HSE06 run on Ti₂NbC₂N [Amm2] (remark: without LO-TO splitting) finished: highest-frequency Γ mode without LO–TO splitting = 628 cm-1
r2SCAN run on InK₃I₄ [I4/mmm] (remark: without LO-TO splitting) finished: highest-frequency Γ mode without LO–TO splitting = 110 cm-1
r2SCAN+D3(BJ) run on SiSe₂ [C222₁] finished: mean atomic volume = 27.8 Å³ per atom [experiment: SiSe2 (Ibam): volume 28.28 Å³/atom (diffraction)]
optPBE-vdW run on Bi₂STeI₂ [P3m1] finished: calculated band gap Eg = 1.10 eV
r2SCAN run on La3AlC [Pm-3m] finished: Γ-point frequency of the computational cell's topmost phonon branch = 396.1 cm-1, Poisson's ratio (Hill) = 0.230, vL (polycrystal) = 4.526 km/s, vt (polycrystal) = 2.679 km/s, elastic Debye temperature θD = 289.7 K
LDA run on MoVTaS₆ [P3m1] finished: calculated band gap Eg = 0.00 eV
r2SCAN run on In₄NSbPAs [Cm] finished: lattice parameter a = 13.73 Å, b lattice parameter = 4.150 Å, unit cell dimension c = 7.243 Å, calculated density = 5.741 g/cm³, mean nearest-neighbour (NN) spacing = 2.422 Å, conventional-cell β = 100.7 degrees
EAM (force field) run on W₅TaTi₂ [C2/m] finished: vt (polycrystal) = 2.690 km/s, elastic Debye temperature θD = 351.0 K
PBEsol run on ordered AlSb₀.₅As₀.₅ [P4/mmm], uniaxial strain ∥ [110]: +2.4% (remark: doubtful) finished: strain energy per atom = 4.571 meV atom⁻¹
PBEsol run on Li4TiSnN4 [C2/m] finished: mean electronic dielectric constant ε∞ = 8.589, isotropically averaged refractive index n(λ → ∞) = 2.931
HSE06 run on CdCsP [P6̄m2] finished: calculated lowest direct bandgap = 1.032 eV
HSE06 run on ZnW₂S₄ [Fd3̄m] (remark: without LO-TO splitting) finished: highest-frequency Γ mode without LO–TO splitting = 447 cm-1
r2SCAN run on Ti₄CN [I4̄m2] finished: enthalpy of formation = -1.11 eV/atom
r2SCAN+D3(BJ)-ATM run on La₂MgSiO₆ [I4/m], biaxial ε∥ = -1.2%, (001) plane finished: calculated band gap Eg = 3.78 eV
PBEsol run on CaCd3Ru2Zn6 [R3m] finished: mean atomic volume = 16.3 Å³ per atom
HSE06 run on AgCo₄Nb [F4̄3m] finished: average DOS within approximately ±0.2 eV of the Fermi level = 0.599 states/eV per atom, spin polarization ratio near the Fermi energy = -49.99 %, maximum atom-resolved spin moment = 2.033 Bohr magnetons
PBEsol run on ZnSrO₂ [R3̄m] finished: mean atomic volume = 12.8 Å³ per atom [experiment: ZnSrO2 (Pnma): volume 13.90 Å³/atom (diffraction)]
SCAN run on La₂AsTe [P4/mmm] finished: average DOS within approximately ±0.2 eV of the Fermi level = 0.386 states/eV per atom, mean Fermi speed = 6.850 10⁵ m/s
DD-r2SCANH run on TaCs₃S₂Se₂ [Fmm2], +2% biaxial strain parallel to (001), zero out-of-plane strain finished: calculated lowest direct bandgap = 4.606 eV
DSH run on VCu₃S₂Te₂ [Cmm2] finished: calculated lowest direct bandgap = 1.734 eV
r2SCAN run on NiCa₂N₂ [C2/m] finished: average nearest-neighbor distance at the 3-coordinate Ni site = 1.856 Å
HSE06 run on SrCd₂As₂ [P3̄m1] finished: calculated lowest direct bandgap = 0.884 eV
r2SCAN+rVV10 run on ordered ReSe₁.₅Te₀.₅ [P6̄m2] finished: calculated band gap Eg = 0.00 eV
r2SCAN+SOC run on Pt₂ZrMgSr [I4̄m2], in the unit cell of SrMgTiPt₂ finished: calculated band gap Eg = 0.00 eV
PBEsol run on WCs₃O₃F₃ [R3] (remark: without LO-TO splitting) finished: highest-frequency Γ mode without LO–TO splitting = 893 cm-1
PET-OMat-S+D3(BJ) (machine-learned potential) run on BN [F-43m], +0.75% shear strain between [110] and [001] finished: strain energy per atom = 0.344 meV atom⁻¹, shear stress component = 2.856 GPa
MS2 run on LaAlSi2 [P-3m1] finished: average DOS within approximately ±0.2 eV of the Fermi level = 0.281 states/eV per atom
PBEsol+D3(BJ) run on Ag₄NaBr₅ [I4/mmm] finished: electron band mass = 0.20 m0
LDA run on Pt₃RhMo₄ [Amm2] finished: calculated band gap Eg = 0.00 eV
mBEEF run on ZrCdAg₂S₄ [I4̄2m], biaxial ε∥ = -1.5%, (100) plane finished: mean atomic volume = 24.9 Å³ per atom
PET-OMat-S (machine-learned potential) run on Al₂GaAs₂P [Cm] finished: lowest zone-center optical phonon frequency (negative if imaginary) = 85.18 cm-1, average lattice thermal conductivity at room temperature = 29.26 W m⁻¹ K⁻¹, mean κ_lat of the monoisotopic crystal at room temperature = 29.67 W m⁻¹ K⁻¹
PET-OMAD-S (machine-learned potential) run on Sn₃NiBa [I4mm], biaxial ε∥ = +1%, (001) plane (remark: without LO-TO splitting) finished: highest-frequency Γ mode without LO–TO splitting = 201 cm-1